Computed values

ordered Hg0.5Zn0.5Te (space group R3m, No. 160) / GGA-PBEsol / volume per atom: 31 Å³/atom
ordered Cs0.75K0.25Br0.5I0.5 (space group R-3m, No. 166) / GGA-PBEsol / volume per atom: 48 Å³/atom
ordered Hg0.4Mg0.6S0.8Se0.2 (space group R3m, No. 160) / PET-OMat-S (machine-learned potential) / volume per atom: 25 Å³/atom
Ir3TeSe5 (space group Cm) / GGA-PBE / volume per atom: 21 Å³/atom
Fe2O3 (iron sesquioxide) (space group R-3c, No. 167) / MACE-MPA-0 (machine-learned potential) / volume per atom: 11 Å³/atom [observed: Fe2O3 (C2/c): volume 10.07 Å³/atom (293 K, diffraction)]
Ga6As2PSb3 (space group P31m, No. 157) / MACE-MPA-0 (machine-learned potential) / volume per atom: 26 Å³/atom
LiZrTa (space group P63/mmc) / PET-OMat-S (machine-learned potential) / volume per atom: 18 Å³/atom
C49 titanium disilicide (space group Cmcm, No. 63) / PET-OMat-S (machine-learned potential) / volume per atom: 14 Å³/atom [observed: TiSi2 (Fddd): volume 14.14 Å³/atom (diffraction)]
NaCl-type gadolinium mononitride / r²SCAN / volume per atom: 15 Å³/atom [observed: volume 15.62 Å³/atom (diffraction)]
chalcopyrite AgInSe2 (space group I-42d) / GGA-PBE / volume per atom: 29 Å³/atom [observed: volume 27.00 Å³/atom (diffraction)]
LaPrZn6Si4 (space group P6/mmm) / PET-OMat-S (machine-learned potential) / volume per atom: 18 Å³/atom
PdNi4 (space group R-3m, No. 166) / MEAM (force field) / volume per atom: 12 Å³/atom